Simulation summary

PBEsol gives Sn3Ge2C (space group No. 119) (uniaxial strain ε = +2% along [001]) a volume of 24.0 Å³ per atom.

PET-MAD-S 1.6 (machine-learned potential) gives 4H-germanium (+3.6% (11-20) biaxial strain) an energy relative to the unstrained cell of 22.72 meV/atom and a mean in-plane stress, positive in tension of 4.258 GPa.

LDA gives Ta4Nb3 (space group No. 191) a density of states within about 0.4 eV of the Fermi level of 0.958 states/eV per atom.

LDA predicts that Mg4SSe2Te (space group No. 12) (remark: doubtful: it includes the strain energy of another functional's geometry) has an energy of formation of -1.21 eV per atom.

PBEsol gives Ga4Al3PAs6 (space group No. 160) (+3% uniaxial deformation along [0001], cell otherwise fixed) a lowest optical phonon at the zone centre (negative if imaginary) of 36.06 cm⁻¹.

rigid-ion Morse (force field) gives ilmenite-type calcium metastannate (+2% (0001) biaxial strain) an energy relative to the unstrained cell of 8.955 meV/atom and a mean in-plane stress, positive in tension of 5.293 GPa.

PET-MAD-S 1.6+D3(BJ) (machine-learned potential) predicts that AuPS2 (space group No. 8) has a lowest optical phonon at the zone centre (negative if imaginary) of 100.5 cm⁻¹.

PBEsol predicts that ZrS (space group I41md) has a volume of 17.3 Å³ per atom. Experiment gives ZrS (P4/nmm) a volume of 19.88 Å³/atom (diffraction).

PBEsol gives Sc6SiGeC2 (space group No. 225) a volume of 16.9 Å³ per atom.

vdW-DF2 predicts that TiIrRhCu (space group No. 216) has a density of states within about 0.2 eV of the Fermi level of 0.947 states/eV per atom and a mean Fermi velocity of 2.989 10⁵ m/s.

PBEsol gives GaB4P4Sb (space group No. 82) (remark: without LO-TO splitting) a top optical phonon of 738 cm⁻¹.

SG4 gives K2GaF5 (space group No. 123) an elastic constant C33 of 102.8 GPa, an elastic constant C44 of 5.75 GPa, a Poisson's ratio (Hill average) of 0.302, a longitudinal speed of sound in a polycrystal of 3.651 km/s, a transverse speed of sound in a polycrystal of 1.946 km/s and an elastic Debye temperature of 249.5 K.

HSE06 gives MgTe (space group Fm-3m) (+4.5% biaxial strain in the (111) plane, other dimensions held) a calculated smallest direct gap of 2.153 eV. When unstrained MgTe (F-43m) is measured, the band gap is 3.6 eV.

PBEsol gives PtTe (space group No. 160) (remark: without LO-TO splitting) a top optical phonon of 198 cm⁻¹. In experiments on PtTe (R-3m), the highest zone-centre phonon is 185.1 cm⁻¹ (film, Raman).

PBEsol predicts that K3TaS4 (space group P-43m) has a density of 1.560 g/cm³, a mean distance to the nearest neighbour of 2.599 Å, a lattice constant a of 7.686 Å and a mean distance from the K site to its 4 nearest neighbours of 3.138 Å.

PBEsol predicts that VRuCu2 (space group P4/mmm) has a lowest optical phonon at the zone centre (negative if imaginary) of 165.5 cm⁻¹.

mBJ predicts that scheelite hafnium germanate (+2.4% biaxial strain parallel to (001), zero out-of-plane strain) has a calculated smallest direct gap of 5.883 eV.

r2SCAN predicts that AuCuGa2Se4 (space group No. 82) has a calculated band gap of 0.16 eV.

DD-RSH-CAM predicts that Cu2TeF6 (space group No. 162) has a calculated band gap of 4.14 eV.

WC gives CsLiCdS2 (space group No. 156) a hole mass (harmonic mean over directions) of 0.669 m_e.

HSE06 gives TaSi2C3 (space group No. 156) a volume of 11.6 Å³ per atom.

PET-OMat-S (machine-learned potential) predicts that NbVSe5 (space group No. 5) has an energy of formation of -0.46 eV per atom.

LDA gives LaCoNiP2 (space group No. 119) (+2% (001) biaxial strain) a density of states within about 0.2 eV of the Fermi level of 1.050 states/eV per atom, a spin polarisation near the Fermi level of -17.19 % and a largest spin moment on one atom of 0.401 μB.

mBJ predicts that Sc2InAlN4 (space group No. 10) (uniaxial strain ε = +2.4% along [100]) has a calculated band gap of 2.18 eV.